According to DFT (r2SCAN), CaTiIr (P4/nmm, No. 129) has a ρλ product along [001] of 33.96 10⁻¹⁶ Ω m².
At the DFT (r2SCAN) level, CdMgSSe (Pmm2) shows a computed direct band gap of 2.170 eV.
At the hybrid DFT (HSE06) level, V<sub>3</sub>Se (Pm-3n, No. 223) (at the lattice parameters of Nb<sub>3</sub>Se) shows a computed E<sub>gap</sub> of 0.00 eV.
According to DFT (PBEsol), CsScSe<sub>2</sub> (R-3m, No. 166) has a long-wavelength index of refraction (isotropic average) of 2.639.
According to MACE-MPA-0 (machine-learned potential), Au<sub>7</sub>Co (Fm-3m, No. 225) (remark: not the ground state) has a longitudinal wave speed c<sub>L</sub> in a polycrystal of 3.129 km s⁻¹, a transverse elastic wave velocity in the polycrystal of 1.191 km s⁻¹ and a θ<sub>D</sub> from the mean sound velocity of 155.2 K.
According to DFT (r2SCAN), RhSn (P63/mmc) (remark: doubtful) has an average Fermi velocity of 8.273 10⁵ m/s.
According to rev-vdW-DF2, WSTe (R3m) has a volume of 21.4 Å3/atom.
According to DFT (PBEsol), Sc<sub>2</sub>RuNi (P4/mmm, No. 123) (pressurized to 20 GPa) (remark: without LO-TO splitting) has an ω<sub>max</sub>(Γ) of 373 cm-1.
According to vdW-DF2, Ge<sub>3</sub>Bi<sub>2</sub>S<sub>6</sub> (R3m, No. 160) (remark: doubtful: it includes the strain energy of another functional's geometry) has an E<sub>f</sub> of -0.31 eV/atom.
According to DFT (PBEsol), CaZn<sub>2</sub>P<sub>2</sub> (P-3m1, No. 164) (under biaxial strain of +3% in the (0001) plane, other dimensions fixed) has an E<sub>strain</sub> of 18.63 meV atom⁻¹ and an average in-plane normal stress (+ tensile, − compressive) of 5.173 GPa.
According to DFT (PBEsol), Re<sub>3</sub>Ru<sub>5</sub> (P-6m2, No. 187) has an E<sub>f</sub> of -0.06 eV/atom.
According to hybrid DFT (HSE06), ScSi (Pnma, No. 62) (remark: doubtful: it includes the strain energy of another functional's geometry) has an E<sub>f</sub> of -0.89 eV/atom.
Measurements on TiPt (Pm-3m) find a volume of 16.26 Å³/atom (diffraction). According to DFT (PBEsol), TiPt (Cmcm) has a volume of 15.5 Å3/atom.
At the DFT (PBEsol) level, BaSe<sub>3</sub> (P4/mbm, No. 127) (remark: doubtful) shows a conduction-band effective mass of 0.21 m₀.
According to rVV10, HfReSe<sub>2</sub>Te<sub>2</sub> (P-6m2, No. 187) has an E<sub>f</sub> of -0.24 eV/atom.
According to DFT (r2SCAN), Ca<sub>2</sub>Zr<sub>3</sub>O<sub>8</sub> (C2/m, No. 12) has a volume of 14.3 Å3/atom.
At the DFT (PBEsol) level, La<sub>2</sub>GeSi (Pmc2<sub>1</sub>, No. 26) shows a near-Fermi-level density of states (DOS, window half-width ≈ 0.2 eV) of 0.882 states/eV per atom, a shear modulus (VRH average) of 41.43 GPa, an E<sub>VRH</sub> of 104.3 GPa, a Poisson's ratio ν<sub>H</sub> in the Hill approximation of 0.258, a longitudinal wave speed c<sub>L</sub> in a polycrystal of 4.528 km s⁻¹ and a transverse elastic wave velocity in the polycrystal of 2.584 km s⁻¹.
At the EAM (force field) level, MgTiPd<sub>2</sub> (Immm, No. 71) shows a volume of 17.2 Å3/atom.
In experiments on unstrained Al2Se3 (Cc), the volume is 24.63 Å³/atom (diffraction). At the PBEsol+D3(BJ) level, Al<sub>2</sub>Se<sub>3</sub> (Cc, No. 9) (biaxially strained by -1% in the (001) plane) shows a volume of 22.9 Å3/atom.
At the DFT (PBEsol) level, Sc<sub>3</sub>As<sub>2</sub>S (Immm, No. 71) (pressurized to 20 GPa) shows a computed E<sub>gap</sub> of 0.00 eV.
At the EV93 level, BaCa<sub>2</sub>SrNb<sub>2</sub>O<sub>9</sub> (P-3m1, No. 164) (remark: doubtful) shows a reciprocal of the direction-averaged inverse hole effective mass of 2.108 m₀.
According to DFT (PBEsol), B19′ NiTi (sheared by +1.2% between the [100] and [010] axes) (remark: doubtful: it relaxed to a cell whose proportions differ from the given one's by over 8%; without LO-TO splitting) has an ω<sub>max</sub>(Γ) of 254 cm-1.
According to DFT (r2SCAN), Zn2Sb (P63/mmc) (on the lattice of Au2Sb) has a near-Fermi-level density of states (DOS, window half-width ≈ 0.2 eV) of 0.435 states/eV per atom, a directionally averaged bare plasma frequency of 7.877 eV, a free-carrier plasma energy in the ab plane of 7.194 eV, an intraband plasma energy for polarisation parallel to the c axis of 9.091 eV, a ρ × λ (directional average) of 9.329 10⁻¹⁶ Ω m² and a basal-plane ρλ of 10.85 10⁻¹⁶ Ω m².
According to SevenNet-0 (machine-learned potential), Rb<sub>2</sub>AuCuSe<sub>2</sub> (C2/m, No. 12) has an E<sub>f</sub> of -0.75 eV/atom.
According to DFT (r2SCAN), Cs<sub>4</sub>RbCuO<sub>2</sub>Se (P4/mmm, No. 123) has a conduction-band effective mass of 0.54 m₀.
At the DFT (r2SCAN) level, KBrF2 (C2/m) shows a volume of 22.4 Å3/atom.
At the GAM level, CsScCdI<sub>6</sub> (P312, No. 149) shows a conduction-band effective mass of 1.09 m₀.
Experimentally, unstrained ZrO2 (tetragonal, P42/nmc) has a band gap of 5.8 eV. According to HLE17, tetragonal ZrO<sub>2</sub> (biaxially strained by +2% in the (100) plane) has a computed E<sub>gap</sub> of 4.25 eV.
At the hybrid DFT (HSE06) level, MgIrSb (F-43m) shows a computed E<sub>gap</sub> of 0.00 eV.
Experiment gives ZnSe (F-43m) at ambient pressure a volume of 22.55 Å³/atom (diffraction). At the Stillinger-Weber (force field) level, zinc-blende ZnSe (F-43m) (at 1 GPa) shows a volume of 22.4 Å3/atom.
At the r2SCANh level, Hg<sub>4</sub>SSe<sub>2</sub>Te (R3m, No. 160) shows a computed E<sub>gap</sub> of 0.00 eV.
At the GFN1-xTB (tight binding) level, InGa<sub>3</sub>N<sub>4</sub> (Amm2, No. 38) (biaxially strained by +1% in the (001) plane) shows a volume of 14.0 Å3/atom.